Simulation summary

1. PbSiF₆ (R3̄m): HSE06+D3 volume 12 Å^3/atom
2. Li₂ThTe₃ (R3̄): r²SCAN+rVV10 volume 29 Å^3/atom
3. sodalite-type Mg₄P₆N₁₂S: r2SCAN D_calc 2.82 g/cm3, energy above the lowest-energy combination of other phases -98 meV atom⁻¹, atomization energy per atom 4.83 eV per atom
4. tetragonal BaNi₂As₂: r2SCAN magnetic moment 0.0 Bohr magnetons per atom
5. LuPtTe (P4/nmm): r2SCAN volume 24 Å^3/atom
6. Ir₃Ga₂Sn₂ (I4/mmm): r2SCAN K_0 112 GPa
7. MgIBr (P3̄m1): r²SCAN+rVV10 D_calc 4.21 g/cm3, energy above the lowest-energy combination of other phases 25 meV atom⁻¹, atomization energy per atom 3.01 eV per atom
8. Ag₂ZnBr₄ (I4̄): r2SCAN volume 29 Å^3/atom
9. Ir/Co₁/Ni₃/Co₁/Rh₁/Ru₁/Zn₁ stack under −2.5% strain: PBEsol elastic energy E_el of the magnetic film plus cap 2.02 J/m^2
10. Ti₄(CN₂)N₄ (Immm): r2SCAN (remark: the magnetic order is undecided) magnetic moment 0.0 Bohr magnetons per atom
11. Rb2PtAs2 (Cmcm), start: r²SCAN: G0W0@r²SCAN lowest direct E_g^QP (G0W0 from r2SCAN) 1.15 eV, ΔE_g (direct minus fundamental, G0W0 from r²SCAN) 0.02 eV
12. CaPbCl4 (C2/m): vdW-DF-cx D_calc 3.61 g/cm3, energy above the lowest-energy combination of other phases 44 meV atom⁻¹
13. CuScS₂ (P3m1), (011̄1) face: r²SCAN+rVV10 (remark: may be polar) surface energy per unit area 0.8 J/m^2
14. Ti₂Sb (I4/mmm): r2SCAN formation energy per atom -0.5 eV per atom
15. Ti₃Ge₃Sb₂S (Cmme), (001) face: r2SCAN WF 5.0 eV
16. CsAs4O6Cl (P6/mmm), (0001) surface: r²SCAN+rVV10 E_vac − E_VBM (semilocal DFT) 6.71 eV, EA (semi-local DFT) 2.65 eV
17. ZrSnS₄ (P3̄m1): r²SCAN+rVV10 calculated band-gap energy 1.2 eV
18. ceria (CeO2) (Fm-3m): r2SCAN magnetic moment 0.0 Bohr magnetons per atom
19. CdBeSi₂Se₆ (C222): r²SCAN+rVV10 volume 24 Å^3/atom
20. Sr₂ZnF₆ (C2/c): a hybrid's calculation of manganese's light (HSE06 ΔSCF on r²SCAN+U's structure, scaled to measurement) emission energy E_em of Mn²⁺ 2.17 eV
21. YO(OH) (P2₁/m): r²SCAN+rVV10 magnetic moment 0.0 Bohr magnetons per atom
22. K₂Tc₃Se₆ (C2/c): HSE06 calculated E_g (direct) 1.61 eV
23. Cu2Al3Ge (R3m), (01-12) surface: r2SCAN surface energy per unit area 1.1 J/m^2
24. CrVSe₂Cl₂ (Pmm2): r²SCAN+rVV10 D_calc 4.26 g/cm3, energy above the lowest-energy combination of other phases 53 meV atom⁻¹, atomization energy per atom 3.99 eV per atom, DOS(E_F) 0.23 per eV per atom
25. InGa3N4 (Pmn21): r2SCAN magnetic moment 0.0 Bohr magnetons per atom
26. Ni₂TiSn (Fm3̄m): r2SCAN average energy of a set of vacancies 0.54 eV
27. PbAsO₃Cl (R3̄): HSE06+D3 calculated E_g (direct) 4.56 eV, D_calc 6.15 g/cm3, energy above the lowest-energy combination of other phases 14 meV atom⁻¹
28. solid solution of 20 mol% InP in AlP, Mg-doped at a level of 10^17 cm⁻³, grown under hydrogen (10^−1 bar, 850 °C, anion share 1) and thermally annealed at 550 °C: VASP (PBEsol) log₁₀ of the hole density in cm⁻³ 16.68, acceptor ionisation energy 0.0717 eV, log10 of the number of compensating elementary charges per cm³ 16.68, supersaturation in energy terms -0.0248 eV
29. ScIn(AsO4)2 (P21/c), ion: Mn4+: r²SCAN+U, scaled to measurement Mn⁴⁺ ²E line position calculated with r²SCAN+U 1.80 eV
30. Tl₂C₂O₅ (C2/c): r²SCAN+rVV10 volume 15 Å^3/atom
31. SiO₂ with ATO topology at 390 K and 4 bar, Xe/Kr mixture with 20% Xe, desorption pressure 0.02 bar: VASP (PBE-TS) cyclic working capacity 0.684 mmol/g
32. MoS₂ grown at 400 °C (anion share 0) with Nb at a doping level of 10^19.78 cm⁻³: our DFT code (r²SCAN) (remark: in holes, at the solubility limit) common logarithm of the doping limit per cubic centimetre 18.61